With LDA, we obtain for CaPdGa2Pb [I4mm, tetragonal] an energy of formation of -0.5 eV/atom.
Experimentally, Zn2GeO4 (R-3) has a volume of 13.41 Å³/atom (diffraction). Calculations on Zn2GeO4 [Imma, orthorhombic] with SevenNet-l3i5+D3(BJ) (machine-learned potential) yield a volume of 11 Å³/atom.